Calculated properties

| Compound | Symmetry | Case | Functional | Remark | Cell volume per atom [Å³ per atom] | measured |
|---|---|---|---|---|---|---|
| MoRu11 intermetallic | R32 | +0.5% uniaxial strain parallel to [1-100] | GFN1-xTB (tight binding) | - | 14.5 | - |
| magnesium silver nitride MgAgN | Pnma | +1.6% uniaxial strain parallel to [100] | PET-MAD-S 1.6 (machine-learned potential) | - | 13.3 | - |
| Hf4CN | P2/c | - | SevenNet-0 (machine-learned potential) | - | 16.4 | - |
| indium gallium aluminum oxide InGa2AlO6 | R3 | +1% uniaxial strain parallel to [0001] | DFT-PBEsol | - | 10.1 | - |
| Pd2GeSi | Pmn21 | biaxially strained by +1.5% in the (001) plane | DFT (LDA) | - | 15.2 | - |
| MgAl3B8 | Pmmm | - | DFT-PBEsol | - | 8.6 | - |
| CeAg2Ga2 | I4/mmm | - | PET-OMat-S (machine-learned potential) | - | 20.9 | - |
| SnSiO4 | Cmmm | biaxially strained by +1% in the (010) plane | SevenNet-l3i5 (machine-learned potential) | - | 10.3 | - |
| zirconium bromide ZrBr | R-3m | - | PBE+D3(BJ) | - | 24.6 | volume 24.86 Å³/atom (diffraction) |
| tungsten selenide WSe3 | P4/ncc | - | PET-OMAD-S (machine-learned potential) | doubtful: it relaxed to a cell whose proportions differ from the given one's by over 8% | 27.8 | - |
| SnGe2O6 | C222 | - | MACE-MPA-0 (machine-learned potential) | - | 18.7 | - |
| cadmium zinc selenide CdZn3Se4 | Pm | - | MACE-MPA-0 (machine-learned potential) | - | 25.3 | - |